First-principles data

Crystal & Symmetry & System & lab value & Method & Volume [Å³/atom] \\
\hline
Cd2HgF6 & Immm & - & - & PBEsol & 13.1 \\
Zn$_{3}$S$_{2}$Se & C222 & - & - & PET-MAD-S 1.6+D3(BJ) (machine-learned potential) & 18.3 \\
BiSn$_{5}$Cu$_{3}$Au$_{3}$ & P3m1 & - & - & r²SCAN & 21.3 \\
PtRu$_{11}$ & Pmm2 & +1.5% uniaxial strain parallel to [100] & - & PET-OMat-S (machine-learned potential) & 14.0 \\
AlIn$_{2}$As$_{3}$ & Cc & - & - & PBEsol & 26.3 \\
Ga3AlN4 & R-3m & +0.75% biaxial strain in the (0001) plane & - & PET-OMat-S (machine-learned potential) & 9.5 \\
InCd$_{2}$C & Cmcm & - & - & PBE & 21.9 \\
Pb$_{3}$Ni$_{2}$Cr & I4$_{1}$/amd & - & - & PBE & 20.6 \\
VCo$_{2}$Li$_{3}$O$_{6}$ & C2/m & - & - & MACE-MPA-0 (machine-learned potential) & 9.0 \\
MnCs$_{6}$Ge$_{2}$O$_{8}$ & P-1 & - & - & PBE+U & 24.4 \\
vanadium(V) sulfide (V$_{2}$S$_{5}$) & Cmmm & - & - & LDA & 20.7 \\
Ti$_{3}$ZrN$_{4}$ & Imma & - & - & PBE & 10.4 \\
TaW$_{2}$ZrSi$_{4}$ & Pm & - & - & PBEsol & 15.1 \\
wurtzite magnesium telluride & - & -1% (11-20) biaxial strain & unstrained MgTe (P63mc): volume 32.42 Å³/atom (diffraction) & SCAN & 33.3 \\
cubic strontium titanium oxide & - & - & volume 11.91 Å³/atom (diffraction) & PET-OMat-S (machine-learned potential) & 12.3 \\
Ca$_{3}$P$_{2}$As$_{4}$I$_{4}$ & P3m1 & - & - & PBE & 35.8 \\
CdCu & Pm-3m & - & - & AM05 & 15.4 \\
TlNaSb$_{2}$S$_{4}$ & C2/m & - & - & PBEsol & 23.8 \\
rutile-type ruthenium oxide & - & - & volume 10.46 Å³/atom (diffraction) & PBEsol & 10.3 \\
InGa5Sc2N8 & P-42m & - & - & GFN1-xTB (tight binding) & 11.9 \\
CrWNb$_{2}$N$_{4}$ & Pmm2 & - & - & PBEsol & 9.9 \\
ScGeBi3Se7 & P3m1 & - & - & LDA & 25.4 \\
CdMgSSe & Pmm2 & -0.5% uniaxial strain parallel to [010] & - & CHGNet 0.3.0 (machine-learned potential) & 26.6 \\
Al$_{3}$B$_{2}$N$_{3}$Sb$_{2}$ & R3m & at 4 GPa & - & PBE & 13.5 \\